[optB88-vdW] LuScAg4O8 [#82]: calculated band gap = 0.0 eV
[M05-2X] scheelite CaWO4: calculated widest DOS gap near the Fermi level EF = 9.238 eV, calculated energy separation between the highest filled and lowest empty states = 9.238 eV
[HSE03] TiPd3Zn2 [#123], (110) slab, 8.1 Å film: work function Φ = 4.2 eV
[PBEsol] Y2Ag2Sn [P4/mbm]: elastic constant C33 = 105.3 GPa, elastic constant C44 = 45.35 GPa, Poisson's ratio from the Hill-averaged bulk and shear moduli = 0.305, isotropic aggregate VP = 4.120 km/s, transverse acoustic velocity vT in polycrystalline form = 2.184 km/s, Debye temperature ΘD from the average sound velocity = 255.8 K
[LDA] RbMnI3 [#2], Te-for-I substitution (Te_I) (4-fold site), 1 in 18: cell spin magnetic moment = 1 μB, largest local magnetic moment (spin contribution) = 4.464 μB
[r²SCAN] Ti3Se4 [#12], (110) slab, 10.0 Å film: electronic density of states near the Fermi level (within about 0.2 eV) = 0.600 states/eV per atom
[HSE06] ordered In0.75Ga0.25P0.75Sb0.25 [#38], (010) slab, 12.5 Å film: surface energy = 0.7 J/m²
[HSE06] Zr2Ta2WC5 [#12], (100) slab, 18.4 Å film: electronic density of states near the Fermi level (within about 0.2 eV) = 0.209 states/eV per atom
[PBE0] SrAl2Ge2O8 [P-3], Ga substituting for Ge, 12.5% Ga: calculated widest DOS gap near the Fermi level EF = 3.260 eV, calculated energy separation between the highest filled and lowest empty states = 3.238 eV, cell spin magnetic moment = 1 μB, largest local magnetic moment (spin contribution) = 0.704 μB
[HSE06] PtAg3 [#166], (11-20) slab, 4.2 Å film (remark: doubtful: it includes the strain energy of another functional's geometry): surface energy = 1.2 J/m²
[r²SCAN] GaAl5P4As2 [#156], Si-for-Ga substitution (Si_Ga), 1 in 4: lattice parameter a = 3.918 Å, lattice constant c = 19.12 Å, mean dopant–neighbour distance over the 4 closest atoms = 2.359 Å, ΔV/V (per-atom volumes) = -0.452 %
[HSEsol] V5Se4 [#87], La-for-vanadium substitution (La_V) (12-fold site), 1 in 15: electronic density of states near the Fermi level (within about 0.4 eV) = 0.482 states/eV per atom
[r²SCAN] TbRh2Ge2 [#139]: V/N = 17 A^3/atom; vs measured: volume 17.43 Å³/atom (diffraction)
[PET-MAD-S 1.6 (machine-learned potential)] IrRhGe4 [#141], (100) slab, 8.3 Å film: surface energy = 1.1 J/m²
[rMS-RPBEl] CaY3 [#194], Ba-for-Ca substitution (Ba_Ca), 1 in 6: electronic density of states near the Fermi level (within about 0.4 eV) = 1.769 states/eV per atom
[r²SCAN] HfPd4Al3 [R-3m], (11-20) surface, 11.0 Å film: work function Φ = 4.5 eV